DFT-PBEsol predicts that the (110) facet of B2 CaCd (8.0 Å thick film) (remark: doubtful) has a mean density of states in a window of roughly ±0.2 eV centred on E$_F$ of 0.801 states/eV per atom.

DFT-PBE gives Au$_3$Bi (Pmmn) an a of 4.647 angstrom, a lattice parameter b of 5.967 angstrom, a c-axis lattice parameter of 6.164 angstrom, a density of 15.55 g cm⁻³, an average nearest-neighbor distance of 2.922 angstrom and a closest atom–atom distance of 2.868 angstrom.

DFT-PBEsol gives substitutional W on the Mo site (W$_\text{Mo}$) in A15 Mo$_3$Si (4.17% W doping) an a of 4.859 angstrom, an average distance from the dopant site to its 14 nearest neighbors of 2.824 angstrom and a ΔV/V (per-atom volumes) of 0.074 %.

DFT-r2SCAN predicts that a neutral vacant P site (Va$_\text{P}$) (site 3 of 3) in α-Zn$_3$P$_2$ (supercell size: 40 atoms, chemical potential limit: P-rich) (remark: doubtful: it includes the strain energy of another functional's geometry) has an E$_{form}$ of 3.0 eV.

GFN1-xTB (tight binding) predicts that γ-CuBr (F-43m) has an atomic volume of 25 Å3/atom. In the lab, CuBr (F-43m) shows a volume of 23.09 Å³/atom (diffraction).

MS2 predicts that Al$_4$PAsSb$_2$ (Cm) has a calculated band-gap energy of 1.0 eV.

DFT-PBE gives B$_2$NP (R3m) an atomic volume of 9 Å3/atom.

DFT-PBEsol gives Na$_2$AgCuI$_4$ (P-42m) a direction-averaged hole mass m$_h$ (harmonic mean) of 1.001 m_e and a max. Γ phonon freq. (computed cell) of 168.0 cm^-1.

WC predicts that a neutral Zr self-interstitial (Zr$_\text{i}$) in ordered Hf$_{0.25}$Zr$_{0.75}$O$_2$ (I-42m) (calculated in a cell of 24 atoms) has a calculated maximum gap around the Fermi energy of 2.297 eV and a calculated E$_{LUMO}$ − E$_{HOMO}$ of 0.627 eV.

PET-OMAD-S (machine-learned potential) predicts that C2 Tl1 V1 (R3m, no. 160) has an atomic volume of 14 Å3/atom.

PET-OMat-S (machine-learned potential) gives a neutral vacant Cd site (Va$_\text{Cd}$) (next to 3 S and 1 Se) in ordered CdS$_{0.5}$Se$_{0.5}$ (R3m) (28-atom host supercell, chemical potentials taken from the elemental phases) an E$_{form}$ of 3.7 eV.

DFT-PBEsol gives AgPd$_2$AuSn$_2$ (P-3m1) an atomic volume of 18 Å3/atom.

DFT-PBE gives the (110) facet of CSi$_4$ (C2/m) (4.8 Å thick film) an average nearest-neighbor distance of 2.041 angstrom, a film thickness measured between the outermost atomic centers of 3.665 angstrom and a closest atom–atom distance of 1.328 angstrom.

DFT-HSE06 gives the (11-20) facet of InGa$_2$SbAs$_2$ (P3m1) (10.7 Å thick film) a calculated band-gap energy of 1.3 eV.

DFT-PBEsol gives substitutional O on the N site (O$_\text{N}$) in ordered Ga$_{0.25}$Al$_{0.75}$N (P-43m) (site fraction 1/16) a calculated maximum gap around the Fermi energy of 2.945 eV and a calculated E$_{LUMO}$ − E$_{HOMO}$ of 0.000 eV. Measurements on Ga0.25Al0.75N (alloy, P63mc) find a band gap of 5.2 eV (film, doped, 295 K, photoluminescence).

MACE-MPA-0+D3(BJ) (machine-learned potential) gives a neutral Sn vacancy in half-Heusler TiPtSn (F-43m) (24-atom cell, from the pure elements) an E$_{form}$ of 4.0 eV.